Computed values

[PBE] AgBi2 in P21/c, lattice fixed to that of AgSb2: calculated band gap = 0.00 eV [experiment: unstrained AgBi2 (phase not stated): band gap 0 eV (a metal, no gap)]
[PBE] PbAs2S4 in Pnma, -2.25% [001] uniaxial strain, lateral dimensions fixed: mean electron effective mass = 0.26 electron masses
[PBE] Bi3SbSe6, 2D slab (remark: doubtful): electron affinity = 5.06 eV
[PBEsol] CoH3 in R-3c (remark: doubtful: it includes the strain energy of another functional's geometry): formation energy = 0.14 eV per atom
[r2SCAN] K2GaBO4 in F-43m, at 2.5 GPa: lowest optical phonon at the zone centre (negative if imaginary) = -222.2 cm⁻¹
[PBE] ordered Hf0.5Zr0.5N in Amm2: density of states within about 0.4 eV of the Fermi level = 0.252 states/eV per atom
[LDA] HgPbSTe in R3m (remark: doubtful: it includes the strain energy of another functional's geometry): formation energy = -0.25 eV per atom
[PBEsol] ordered AgCl0.6I0.4 in Immm, ε_biax = +1% in the (001) plane: calculated smallest direct gap = 0.583 eV
[PET-MAD-S 1.6 (machine-learned potential)] CdZn4S5 in R3m: bulk modulus = 71 GPa
[PET-OMat-S (machine-learned potential)] InGaO3 in P63/mmc (remark: without LO-TO splitting): highest zone-center phonon frequency = 626 cm⁻¹
[revPBE] Li2InSb in P4/mmm, ε_biax = +0.8% in the (001) plane: density of states within about 0.2 eV of the Fermi level = 0.288 states/eV per atom, mean Fermi velocity = 9.953 10⁵ m/s
[LDA] TaWS2Se2 in P3m1: volume = 19.0 Å³ per atom
[PBEsol] CoRh2O4 in Fd-3m, -1% biaxial strain in the (001) plane: largest spin moment on one atom = 2.275 μB, energy relative to the unstrained cell = 1.936 meV/atom, mean in-plane stress, positive in tension = -2.694 GPa [experiment: CoRh2O4 (Fd-3m): ordered moment 3.11 μB (for Co, at 4 K, by neutron diffraction, on a powder)]
[PBEsol] ordered CdSe0.5Te0.5 in P3m1, ε_biax = -0.8% in the (0001) plane: lowest optical phonon at the zone centre (negative if imaginary) = 28.46 cm⁻¹
[r2SCAN] LiNiVO4 in Imma: net magnetic moment = 0.00 μB per atom
[Tersoff (force field)] BC8 Ge, at 3 gigapascals: volume = 20.2 Å³ per atom [experiment: Ge (Fd-3m) at ambient pressure: volume 22.64 Å³/atom (298 K, diffraction)]
[PBE] La3AgSiS7 in P63: formation energy = -1.61 eV per atom
[PBEsol] BaSrNbTiO6 in P4mm, ε_biax = +2.4% in the (001) plane: strain normal to the (001) plane = -1.262 %
[PBEsol] GaAl2N3 in P3m1, 17% unlike-species pairs, P3m1 ordering: volume = 10.8 Å³ per atom
[PBE+D3(BJ)] Re2WTiTe8 in Pm, at 0.5 GPa: longest distance from W to its first shell of neighbours = 2.891 Å, change in volume = -1.019 %
[PBEsol+D3] GaAlO3 in R-3, ε_biax = -1.6% in the (0001) plane: calculated smallest direct gap = 4.379 eV [experiment: GaAlO3 (alloy, R-3c): band gap 6.45 eV (film, XPS energy-loss onset)]
[PBE] SnGeSiN4 in Pm, -1% biaxial strain in the (100) plane: longest distance from Si to its first shell of neighbours = 1.828 Å, strain normal to the (100) plane = 0.735 %
[PBE+D3(BJ)] Mg3Ag2Te4 in P-43m: hole mass (harmonic mean over directions) = 0.240 m_e, shear modulus (Hill average) = 8.55 GPa, Young's modulus (Hill average) = 24.00 GPa, elastic constant C11 = 51.91 GPa, elastic constant C12 = 36.75 GPa
[PBEsol] LiPdGa2 in Fm-3m (remark: without LO-TO splitting): highest zone-center phonon frequency = 358 cm⁻¹